Simulation summary

crystal	symmetry	system	measured	method	remark	result
hexagonal MoRu9	P-6m2	-1.5% isotropic strain within the (0001) plane	-	DFT (r2SCAN)	-	average volume per atom 13.4 Å^3/atom
orthorhombic InB2As3	Cmc2_1	at p = 16 GPa	-	MACE-MPA-0 (machine-learned potential)	-	average volume per atom 15.7 Å^3/atom
chalcopyrite AgGaSe2	I-42d	at 1.5 GPa	AgGaSe2 (I-42d) at ambient pressure: band gap 1.83 eV (direct)	DFT (r2SCAN)	-	calculated bandgap energy 0.77 eV
B2 NbRu	Pm-3m	-	-	DFT-PBE	-	electronic density of states near the Fermi level (within about 0.2 eV) 1.468 states/eV per atom; Fermi-surface average of vF 3.349 10⁵ m/s
orthorhombic ordered Hf0.25Zr0.25Ti0.5N	Pmmm	+0.8% isotropic strain within the (010) plane	-	DFT-PBE	-	average volume per atom 11.0 Å^3/atom
clinopyroxene MgGeO3	C2/c	-	volume 10.88 Å³/atom (293 K, diffraction)	rigid-ion Morse (force field)	-	average volume per atom 11.6 Å^3/atom
GaSe (gallium selenide)	-	two-dimensional crystal, uniaxially strained in-plane by +3%, normal to a shortest lattice vector	-	r2SCAN+D3(BJ)-ATM	without LO-TO splitting	highest-frequency Γ mode without LO–TO splitting 306 cm^-1
orthorhombic CrTaO4 (chromium tantalate)	Cmcm	-	-	DFT-PBEsol	doubtful	hole effective mass (harmonic mean over directions) 2.453 m₀